{"compound": "Sn4H6Cl10Ge4", "space_group": "P-1, No. 2", "method": "rVV10", "theoretical minimum vertical band gap [eV]": 1.998}
{"compound": "ScHfTaO6", "space_group": "P-31c", "system": "-1.5% biaxial strain in the (0001) plane", "method": "ωB97X", "theoretical minimum vertical band gap [eV]": 10.69}
{"compound": "selenium(IV) oxide", "space_group": "Pmc21, No. 26", "method": "HSE06+D3", "theoretical minimum vertical band gap [eV]": 5.543}
{"compound": "anorpiment (diarsenic trisulfide)", "space_group": "P-1, No. 2", "system": "at 2 GPa", "method": "rev-vdW-DF2", "theoretical minimum vertical band gap [eV]": 1.557, "experimental value": "As2S3 (phase not stated) at ambient pressure: smallest direct gap 2.9 eV (single crystal, 10 K, strong direct-transition edge, optical absorption)"}
{"compound": "lead zirconium oxide", "space_group": "R-3, No. 148", "method": "LDA", "theoretical minimum vertical band gap [eV]": 3.537}
{"compound": "InAl6P7", "space_group": "R3m, No. 160", "method": "HSE06", "theoretical minimum vertical band gap [eV]": 2.886}
{"compound": "Cd5BeS5Te", "space_group": "P3m1", "method": "HSE06", "theoretical minimum vertical band gap [eV]": 0.749, "mh* (harmonic average over directions) [mₑ]": 0.337}
{"compound": "Pb4SnSe2Te3", "space_group": "R-3m, No. 166", "system": "+2.25% biaxial strain in the (0001) plane, other dimensions held", "method": "r2SCAN", "theoretical minimum vertical band gap [eV]": 0.741}
{"compound": "HfPt2Se5Te", "space_group": "P3m1, No. 156", "system": "+1.5% biaxial strain in the (0001) plane, other dimensions held", "method": "r²SCAN+rVV10", "remark": "doubtful: the gap is so narrow that the bands may be crossed or inverted", "theoretical minimum vertical band gap [eV]": 0.783}
{"compound": "C20H28Cl2O4", "space_group": "P21/c", "method": "DD-r²SCANH", "theoretical minimum vertical band gap [eV]": 6.888}
{"compound": "Ba4BiI5", "space_group": "Immm, No. 71", "system": "+2.25% shear strain between [010] and [001]", "method": "r2SCAN", "theoretical minimum vertical band gap [eV]": 1.560}
{"compound": "CH7P7O4", "space_group": "Pc, No. 7", "system": "+2% biaxial strain in the (100) plane", "method": "HISS", "theoretical minimum vertical band gap [eV]": 2.516, "mh* (harmonic average over directions) [mₑ]": 1.702}
{"compound": "Cs2PdHg2Cl8", "space_group": "C2/m, No. 12", "method": "LDA", "theoretical minimum vertical band gap [eV]": 1.722}
{"compound": "ilmenite-type zinc metasilicate", "method": "HSE06", "theoretical minimum vertical band gap [eV]": 6.108}
{"compound": "InAlPAs", "space_group": "P3m1", "system": "+1.5% uniaxial strain along [1-100]", "method": "M11", "theoretical minimum vertical band gap [eV]": 5.678}
{"compound": "BaHfSb2O8", "space_group": "C2/m, No. 12", "system": "+1.5% biaxial strain in the (001) plane", "method": "HSE06", "theoretical minimum vertical band gap [eV]": 4.293, "energy difference ΔE with respect to the unstrained lattice [meV/atom]": 2.075, "average in-plane stress (σxx + σyy)/2 (tensile > 0) [GPa]": 1.503}
{"compound": "CdZn2Se3", "space_group": "P3m1", "system": "on the lattice of CdZn2S3", "method": "HSE06", "theoretical minimum vertical band gap [eV]": 2.053}
{"compound": "C5H4N2O2", "space_group": "P21/m, No. 11", "system": "-3% uniaxial strain along [010]", "method": "optB88-vdW", "theoretical minimum vertical band gap [eV]": 2.811}
{"compound": "indium sesquioxide", "space_group": "Cmc21, No. 36", "system": "+3% biaxial strain in the (001) plane", "method": "evGW0@r²SCAN", "theoretical minimum vertical band gap [eV]": 2.729, "experimental value": "unstrained In2O3 (cubic, Ia-3): band gap 2.8 eV (direct)"}
{"compound": "HP1-SiS2", "space_group": "P21/c", "system": "+3.6% shear strain between [010] and [100]", "method": "HSE06+D3", "theoretical minimum vertical band gap [eV]": 4.529, "mh* (harmonic average over directions) [mₑ]": 1.541, "energy difference ΔE with respect to the unstrained lattice [meV/atom]": 0.543, "shear stress component [GPa]": 0.203}
{"compound": "C18H14O2S2", "space_group": "P-1, No. 2", "method": "r²SCANh", "theoretical minimum vertical band gap [eV]": 1.879}
{"compound": "CdMg5Te6", "space_group": "P3m1", "method": "HSE06", "theoretical minimum vertical band gap [eV]": 2.560}
{"compound": "K2MgI4", "space_group": "Cmmm, No. 65", "method": "rMGGAC", "theoretical minimum vertical band gap [eV]": 4.619}
{"compound": "tellurium", "space_group": "Pnnm, No. 58", "method": "vdW-DF-cx", "remark": "doubtful: the gap is so narrow that the bands may be crossed or inverted", "theoretical minimum vertical band gap [eV]": 0.534, "experimental value": "Te (trigonal, P3121): band gap 0.32 eV (quoted from earlier literature)"}